Computed values

According to HSE06, Mn2Te3 (space group R-3) has a net magnetic moment of 0.00 μB/atom. At the PBE level, PbFe2SnO6 (space group P4/mmm) shows a net magnetic moment of 0.63 μB/atom. According to LDA, K3FeF6 (space group Fm-3m) has a net magnetic moment of 0.50 μB/atom. At the PBE level, LuFe2O4 (space group C2/m) (+2% biaxial strain in the (001) plane, other dimensions held) shows a net magnetic moment of 0.00 μB/atom. As measured, unstrained LuFe2O4 (R-3m) has a net moment of 0.414 μB/atom (a saturated moment, from the magnetisation). According to PBEsol, MnO (space group R-3m) (-1.5% biaxial strain in the (0001) plane) has a net magnetic moment of 0.00 μB/atom. At the PBE level, Mn3Fe2RuAs3 (space group Amm2) (-0.8% uniaxial strain along [100]) shows a net magnetic moment of 1.42 μB/atom. According to PW91, MnNiGaSn (space group F-43m) has a net magnetic moment of 0.98 μB/atom. According to PBEsol, BiFeO3 (space group R3m) has a net magnetic moment of 0.61 μB/atom. In the lab, BiFeO3 (perovskite) shows a saturation moment per atom of 0.01 μB (in a saturating field, 5 K, weak ferromagnetism of canted antiferromagnet, epitaxial film, SQUID magnetometry). At the PBE level, PbCo2CO (space group Fmmm) shows a net magnetic moment of 0.04 μB/atom. At the r²SCAN level, RuNbO4 (space group Cmmm) (on the lattice of VNbO4) shows a net magnetic moment of 0.21 μB/atom. According to PBEsol, CrCoBr4 (space group Cmmm) (at 4 GPa) has a net magnetic moment of 0.17 μB/atom. According to PBE, CoNiCu (space group P3m1) (-2% uniaxial strain along [1-100]) has a net magnetic moment of 0.72 μB/atom. At the PBE level, potassium nonachlorodimolybdate(III) (K3Mo2Cl9) (space group P63/mmc) (+1.2% biaxial strain in the (0001) plane) shows a net magnetic moment of 0.29 μB/atom. According to PBE, CoPtAl2 (space group P4/mmm) (+2% biaxial strain in the (001) plane, other dimensions held) has a net magnetic moment of 0.19 μB/atom. According to r²SCAN, MgCo2O3 (space group P3m1) (at 16 GPa) has a net magnetic moment of 0.98 μB/atom. According to r²SCAN, Mg2FeIrO6 (space group P21/c) has a net magnetic moment of 0.30 μB/atom. According to PBEsol, CoPdNi2 (space group I-4m2) (on the lattice of PtPdNi2) has a net magnetic moment of 0.88 μB/atom. At the rSCAN level, L12 FePt3 (space group Pm-3m) (remark: not the ground state) shows a net magnetic moment of 1.21 μB/atom. In the lab, FePt3 (disordered, Fm-3m) shows a saturation moment per atom of 1 μB (disordered by plastic deformation, 24.9 at.% Fe). According to r²SCAN, NiFe2 (space group Fm-3m) has a net magnetic moment of 2.28 μB/atom. At the PBEsol level, NiVSbO6 (space group Cc) (on the lattice of NiVBiO6) shows a net magnetic moment of 0.22 μB/atom. At the r²SCAN level, Ca2VO3F (space group P4/nmm) shows a net magnetic moment of 0.00 μB/atom. According to LDA, TiV2NbO8 (space group Pm) (-3% uniaxial strain along [001]) has a net magnetic moment of 0.21 μB/atom. At the PBE level, YMn4C4 (space group P42/nmc) shows a net magnetic moment of 0.00 μB/atom. According to HSE03, Cu2FeSnSe4 (space group I-42m) (+1.5% biaxial strain in the (001) plane, other dimensions held) has a net magnetic moment of 0.00 μB/atom.